SCAN predicts that Cd3SnS2Se2 [P3m1] (remark: doubtful: it includes the strain energy of another functional's geometry) has an energy of formation of -0.58 eV/atom.
PET-OMat-S (machine-learned potential) predicts that Cu3Pd2 [P4/mmm] has an energy of formation of -0.11 eV/atom.
revPBE predicts that Pb2GeS2Se [P3m1] has an energy of formation of -0.38 eV/atom.
SevenNet-l3i5 (machine-learned potential) gives Ga2Zn2K [P4/nmm] an energy of formation of -0.08 eV/atom.
PBE predicts that stishovite (silica) (remark: doubtful: it includes the strain energy of another functional's geometry) has an energy of formation of -2.57 eV/atom. In experiments on it, the formation enthalpy is -874.4 kJ/mol (stishovite, 298 K).
PBE gives GaIn2P2As [Imm2] an energy of formation of -0.29 eV/atom.
PET-OMat-S (machine-learned potential) gives Ni2InSb [Immm] an energy of formation of 0.05 eV/atom.
SevenNet-0 (machine-learned potential) gives Nb4As3P [P1] (P1 order with 50% unlike pairs) an energy of formation of -0.69 eV/atom.
PBEsol predicts that Al2CuSe4 [Fd-3m] has an energy of formation of -0.63 eV/atom.
PBE predicts that AlGa3AsSb3 [P3m1] has an energy of formation of -0.17 eV/atom.
rev-vdW-DF2 predicts that ScGe2SbSe5 [P3m1] has an energy of formation of -0.67 eV/atom.
r2SCAN gives MoWTaSi6 [Cm] (remark: doubtful: it includes the strain energy of another functional's geometry) an energy of formation of -0.37 eV/atom.
r2SCAN gives SnZrO4 [Pnc2] an energy of formation of -2.81 eV/atom.
PBE predicts that LaYAl2O6 [Fm-3m] (remark: doubtful: it includes the strain energy of another functional's geometry) has an energy of formation of -3.19 eV/atom.
PBE gives Li6NI3 [I4/m] an energy of formation of -0.96 eV/atom.
PBE predicts that TaZrAlC3 [C2/m] has an energy of formation of -0.36 eV/atom.
MACE-MPA-0 (machine-learned potential) gives GaCu2AlO4 [P-3m1] an energy of formation of -1.83 eV/atom.
PBE+U gives Li4V3GaO8 [C2/m] an energy of formation of -2.44 eV/atom.
r2SCAN gives Cu7InO4 [C2/m] an energy of formation of -0.49 eV/atom.
PBE+D3(BJ) predicts that WReS2Se2 [P3m1] has an energy of formation of -0.49 eV/atom.
r2SCAN predicts that CuNi2Pt [P-6m2] (remark: doubtful: it includes the strain energy of another functional's geometry) has an energy of formation of 0.05 eV/atom.
SevenNet-0 (machine-learned potential) gives CuTlO [Cmme] (remark: doubtful: it relaxed to a cell whose proportions differ from the given one's by over 8%) an energy of formation of -0.45 eV/atom.
r2SCAN gives Zn3LaSi2 [P6/mmm] (P63/m symmetry prior to optimization) an energy of formation of -0.17 eV/atom.
LDA predicts that β-indium monoselenide [P6_3/mmc] (remark: doubtful: it includes the strain energy of another functional's geometry) has an energy of formation of -0.46 eV/atom. As measured, InSe (R3m) has a formation enthalpy of -118 kJ/mol (at 298 K).